Calculated properties

1. Sn4CGe3 (P3m1): DFT-r2SCAN calculated electronic band gap 0.00 eV
2. NdCN2F (Cmcm): DFT-HSE06 calculated electronic band gap 3.36 eV
3. AlZnNi4Ti2 (P-3m1), -3.6% strain along the [1-100] axis, no transverse cell relaxation: optB86b-vdW calculated electronic band gap 0.00 eV
4. nickel monosilicide (NiSi) (Pmmn), +5.4% [010]/[100] shear strain: PBEsol+DMFT calculated electronic band gap 0.00 eV [measured: unstrained NiSi (Pnma): band gap = 0 eV (a metal, no gap)]
5. C14H12CoN2O10 (P-1): PBEsol+SOC calculated electronic band gap 0.00 eV
6. Ba2CaCu2Tl2O8 (I4/mmm): PBEsol+DMFT calculated electronic band gap 0.00 eV
7. PbClI (Pnma): HSE06@PBE calculated electronic band gap 3.54 eV
8. CdNa2SiSe4 (I-42m): DFT-r2SCAN calculated electronic band gap 1.58 eV
9. H2Ca2O3 (P-3m1), -1.6% uniaxial strain along [11-20]: ωB97X calculated electronic band gap 10.46 eV
10. Ni3Mn (P6_3/mmc): PBEsol+DMFT calculated electronic band gap 0.00 eV [measured: Ni3Mn (ordered fcc, Pm-3m): band gap = 0 eV (metallic, no gap)]
11. GaCd2LiS4 (I-4): DFT-HSE06 calculated electronic band gap 3.03 eV
12. Ga5BN5P (Cm): DFT-HSE06 calculated electronic band gap 0.83 eV
13. nevskite (BiSe) (P-3m1): vdW-DF3-opt1 calculated electronic band gap 0.00 eV
14. W3NbSe5Te3 (P3m1), -3% uniaxial deformation along [0001]: DFT-HSE06 calculated electronic band gap 0.00 eV
15. Cd3PbSeTe3 (P3m1), on the lattice of Cd3HgSeTe3: PBEsol+D3(BJ) calculated electronic band gap 0.44 eV
16. In2AuCuPd6 (P-1), (001) in-plane biaxial strain of +1.6%: r2SCAN+SOC calculated electronic band gap 0.00 eV
17. Pb3Sb2O8 (C2/m), (001) in-plane biaxial strain of +1.5%: DFT-HSE06 calculated electronic band gap 2.98 eV
18. Ir4Fe (C2/m), (001) in-plane biaxial strain of -1%: DFT-HSE06 calculated electronic band gap 0.00 eV
19. SnCdAg2TeS2Se (Cm), +2.4% uniaxial deformation along [010]: SCAN0 calculated electronic band gap 1.58 eV
20. AgInSe2 (R-3m), +3.6% shear strain between [0001] and [11-20]: MVS calculated electronic band gap 0.27 eV [measured: unstrained AgInSe2 (chalcopyrite, I-42d): band gap = 1.24 eV (300 K)]
21. ZnYbSbF (P4/nmm), lattice fixed to that of EuZnSbF: DFT-PBEsol (remark: doubtful: the gap is so narrow that the bands may be crossed or inverted; 4f levels left out) calculated electronic band gap 0.09 eV
22. Sc3Zn5 (Cmmm): DFT-HSE06 calculated electronic band gap 0.00 eV
23. mercuric oxide (HgO) (F-43m): DFT-HSE06 calculated electronic band gap 0.00 eV [measured: HgO (Pnma): band gap = 1.9 eV (powder)]
24. UKF6 (R-3): DFT-HSE06 calculated electronic band gap 4.34 eV